| Formula | Space group | experimental value | Theory | Result |
|---|---|---|---|---|
| HgS3Sr2 | Cmcm, orthorhombic | - | r²SCAN | formation enthalpy -1.7 eV per atom |
| MnP-type FeP | - | volume = 11.80 Å³/atom (diffraction) | PBE | cell volume per atom 11 Å3/atom |